First-principles data

With MACE-MPA-0 (machine-learned potential), we obtain for KHP2O6 [R32] a formation energy of -1.08 eV/atom. With PET-OMat-S (machine-learned potential), we obtain for CoCuGa$_{3}$ [P3m1, trigonal] (remark: without LO-TO splitting) a highest zone-center phonon frequency of 254 cm-1. With LAK, we obtain for Mn6AgZnN2 [P4/mmm] (remark: doubtful: it includes the strain energy of another functional's geometry) a formation energy of 0.11 eV/atom. Calculations on TiPt$_{2}$NiSi$_{4}$ [Pm, monoclinic] with PBE yield a formation energy of -0.53 eV/atom. Calculations on V2MoRu [Fm-3m] with MACE-MPA-0 (machine-learned potential) yield a lowest optical phonon at the zone centre (negative if imaginary) of 185.7 cm⁻¹. With MACE-MPA-0+D3(BJ) (machine-learned potential), we obtain for ferroelectric LiTaO$_{3}$ [R3c, rhombohedral] a volume of 10.6 Å³/atom. As measured, LiTaO3 (R3c) has a volume of 10.56 Å³/atom (diffraction). Calculations on K$_{2}$TiF$_{6}$ [P$\bar{3}$m1, trigonal] ([11$\bar{2}$0]–[1$\bar{1}$00] shear strain: +1.5%) with HSEsol yield a calculated band gap of 7.11 eV. With PBE0@PBE, we obtain for ordered In$_{0.25}$Ga$_{0.25}$Al$_{0.5}$P [Pm, monoclinic] ([001]–[100] shear strain: +6.75%) a calculated band gap of 2.65 eV. Calculations on PbZrO$_{3}$ [Pnma, orthorhombic] with PBE (remark: doubtful) yield a hole mass (harmonic mean over directions) of 0.781 m_e. With GFN1-xTB (tight binding), we obtain for HfTi2V2N5 [R-3m] (remark: doubtful: it relaxed to a cell whose proportions differ from the given one's by over 8%) a volume of 8.6 Å³/atom. With PET-OMat-S+D3(BJ) (machine-learned potential), we obtain for PbBiO$_{2}$Cl [Cmcm, orthorhombic] (-2% equibiaxial strain in (100)) a volume of 19.0 Å³/atom. As measured, unstrained PbBiO2Cl (Cmcm) has a volume of 19.49 Å³/atom (diffraction). With PBEsol, we obtain for LaPrZn6Si4 [P6/mmm] (-1.2% biaxial strain in the (0001) plane) a volume of 17.1 Å³/atom. Calculations on SrCa$_{6}$Pb [P4/mmm, tetragonal] with SevenNet-0 (machine-learned potential) yield an elastic constant C44 of 8.24 GPa. Calculations on PbSrHfTiO$_{6}$ [F$\bar{4}$3m, cubic] with PBEsol yield a density of 7.929 g/cm³, a mean distance to the nearest neighbour of 2.140 Å, a lattice constant a of 8.026 Å and a mean distance from the Ti site to its 6 nearest neighbours of 1.952 Å. With SevenNet-0 (machine-learned potential), we obtain for Sc3InN4 [R-3m] a shear modulus (Hill average) of 88.27 GPa, a Young's modulus (Hill average) of 227.0 GPa, an elastic constant C11 of 313.8 GPa, an elastic constant C12 of 123.0 GPa, an elastic constant C13 of 104.4 GPa and an elastic constant C33 of 300.1 GPa. With HSE06@PBE, we obtain for Ba$_{2}$InSbSe$_{5}$ [Cmc2$_{1}$, orthorhombic] (+3% equibiaxial strain in (001)) a calculated band gap of 1.16 eV. In experiments on unstrained Ba2InSbSe5 (Cmc21), the band gap is 1.92 eV (powder).